Calculated properties

formula, symmetry, case, theory, remark, result, experimental value
C8H8N4O2, P2_1/c, -, HSE06+D3, -, atomic volume 9 Å3/atom, "volume 8.95 Å³/atom (100 K, diffraction)"
high-pressure UO3, -, "+5.4% shear, axes [100] and [010]", DFT (r2SCAN), doubtful: two programs disagree under PBEsol, shearing stress 4.979 GPa, -
Se2Cl, C2/m, -, rev-vdW-DF2, -, ΔH_f -0.2 eV per atom, -
IrPtCo3Al5, P4mm, -, DFT (r2SCAN), -, ΔH_f -0.7 eV per atom, -
VMo2, I4/mmm, -, MS0, -, atomic volume 15 Å3/atom, -
GaSe2, P1, +2.4% uniaxial strain along [100], DFT (LDA), -, calculated smallest direct gap 0.524 eV, -
YB6, Pm-3m, +1% equibiaxial strain in (110), vdW-DF-cx, -, average DOS within approximately ±0.2 eV of the Fermi level 0.124 states/eV per atom, -
Mn12Si5, R32, -, DFT (r2SCAN), doubtful: it includes the strain energy of another functional's geometry, ΔH_f -0.1 eV per atom, -
MgMnSe2, P-4m2, at 1.5 GPa, WC, -, calculated band gap 0.7 eV, -
Ti8SiC3, R-3m, -, DFT (r2SCAN), doubtful: two programs disagree under PBEsol, imaginary refractive index (589 nm) 2.709, -
K2PbMnV2O8, P-3m1, on the lattice of K2BaMnV2O8, DFT (PBEsol), -, net magnetization 0.4 μB per atom, -
InB3N4, R3m, -, DFT (PBEsol), -, average DOS within approximately ±0.2 eV of the Fermi level 0.127 states/eV per atom, -